DFT results

Formula & Space group & System & Theory & Remark & Result & measured \\
\hline
alpha-Mg2V2O7 & - & - & HSE & - & calculated bandgap 4.8 eV & - \\
monoclinic ScOF & P21/c & - & HSE06 with independent particles, at 193 nm & - & birefringence Δn at 193 nm from the HSE06 band structure (for a photon energy below the direct gap) 0.368; sub-direct-gap refractive index at 193 nm calculated with the HSE06 hybrid functional 2.21 & - \\
Ga4SnSb2Te & I-42m & (102) surface & r2SCAN+rVV10 & - & surface formation energy 0.7 J/m^2 & - \\
trigonal MgGeTeO6 & P-31c & - & DD-RSH-CAM with spin-orbit coupling & - & calculated DD-RSH-CAM minimum direct gap minus fundamental gap 0.07 eV & - \\
tetragonal CuMg2InSe4 & I-42m & - & r2SCANh & - & V/N 25 Å^3/atom & - \\
beta-SrSi2 & I41/amd & - & anisotropic Eliashberg theory in PBEsol & - & superconducting transition temperature from anisotropic Eliashberg theory 0.2 K & superconducting temperature 3.1 K \\
tetragonal ordered Mg0.5Cd0.5Se & P-4m2 & - & r²SCAN & - & ε_∞ 5.18 & - \\
orthorhombic MgZn2S3 & Cmc21 & (0 1 0) surface plane & r²SCAN & - & surface formation energy 0.5 J/m^2 & - \\
Zn2TeSe & P-4m2 & - & PBEsol, with HSE06's band energies & - & acoustic-mode share of the resistance to electron transport, to the nearest 5 percent 0.00 %; electron momentum relaxation time 79 fs; best-axis electron mobility from a full-matrix-element calculation 960 cm²/Vs; magnitude of the Seebeck coefficient at an electron concentration of 10¹⁸ cm⁻³ in that model 220 μV/K; HSE06 electron DOS effective mass 0.14 m_e; basal-plane electron mobility (tetragonal, trigonal or hexagonal crystal) 910 cm²/Vs & - \\
orthorhombic Ho2Ni2Al & Immm & - & r²SCAN & 4f moments left out & net spin moment 0.0 μ_B/atom & - \\
Al6Ge5 & R-3c & - & Boltzmann equation in the hybrid HSE06 & - & relative coherence contribution to the lattice thermal conductivity at room temperature (BTE, HSE06) 4.34 %; ratio of largest to smallest principal lattice thermal conductivity at room temperature from the phonon Boltzmann equation at the HSE06 level 1.14; smallest eigenvalue of κ_lat (HSE06, phonon BTE, T = 300 K) 6.09 W/m-K; average phonon linewidth as a percentage of frequency at room temperature from a BTE calculation at the HSE06 level 1.95 %; HSE06-BTE ⟨κ_l⟩ at room temperature 6.37 W/m-K; isotropically averaged κ_ph for 20 nm grains at room temperature at the HSE06 level 1.5 W/m-K & - \\
tetragonal LaCuOS & P4/nmm & - & r²SCAN & - & ΔE_f -2.3 eV/atom & - \\
Li3Sn4Se8 & R-3m & (20-25) surface & r2SCAN+rVV10 & - & surface formation energy 0.4 J/m^2 & - \\
tetragonal BaZnSn3 & I4mm & - & r²SCAN & - & ΔE_f -0.4 eV/atom & - \\
Hf3ZrC2 & R-3m & - & Eliashberg theory (on r2SCAN's linear response, with PBEsol's spin-orbit correction) & - & electron–phonon coupling constant times mean square phonon energy (r2SCAN, including any spin–orbit correction) 404 meV²; ω_log 18.7 meV & - \\
tetragonal PrCoGe3 & I4mm & - & r²SCAN & - & ρ 7.58 g/cm³; energy relative to the most stable decomposition products -18 meV/atom; Fermi-level density of states 0.34 per eV per atom & - \\